tetragonal Rb$_4$TeSe [P4/mmm] by PBEsol → mean atomic volume 46 Å^3/atom
trigonal K$_2$PbSnBi$_2$ [P3m1] by LAK → mean atomic volume 42 Å^3/atom
A15 niobium-germanium by PBEsol → mean atomic volume 17 Å^3/atom [expt.: volume = 17.25 Å³/atom (diffraction)]
trigonal Li$_2$ZrF$_6$ (lithium hexafluorozirconate) [P$\bar{3}$1m] by r2SCAN → mean atomic volume 11 Å^3/atom [expt.: volume = 11.09 Å³/atom (diffraction)]
Ta2V3Mn [R-3m] by LDA → mean atomic volume 14 Å^3/atom
cubic LiCaIrH$_6$ [F$\bar{4}$3m] by r2SCAN+SOC → mean atomic volume 10 Å^3/atom
Na4SeS3 [P3m1] by SOGGA11-X → mean atomic volume 23 Å^3/atom
rhombohedral KGeP [R3m] by r2SCAN → mean atomic volume 25 Å^3/atom
tetragonal K$_2$HgSnSe$_4$ [I$\bar{4}$2m] by r2SCAN+SOC → mean atomic volume 29 Å^3/atom [expt.: volume = 28.27 Å³/atom (diffraction)]
tetragonal Ga$_2$S$_2$Te [I4$_1$md] by PET-OMAD-S (machine-learned potential) → mean atomic volume 25 Å^3/atom
trigonal BaSrPd$_2$As$_2$ [P$\bar{3}$m1] by MACE-MPA-0 (machine-learned potential) → mean atomic volume 25 Å^3/atom
hafnium lead carbide MAX phase, (0001) biaxial strain, ε = -1.5% by N12 → mean atomic volume 17 Å^3/atom
orthorhombic Sc$_2$Se$_3$ (scandium(III) selenide) [Pnma] by rev-vdW-DF2 → mean atomic volume 21 Å^3/atom
B2 ruthenium aluminide, -3% [111] uniaxial strain by r2SCAN-L → mean atomic volume 13 Å^3/atom [expt.: unstrained RuAl (Pm-3m): volume = 13.39 Å³/atom (diffraction)]
t-zirconia by LAK → mean atomic volume 12 Å^3/atom [expt.: volume = 11.13 Å³/atom (diffraction)]
tetragonal lanthanum fluoride selenide by PBEsol → mean atomic volume 20 Å^3/atom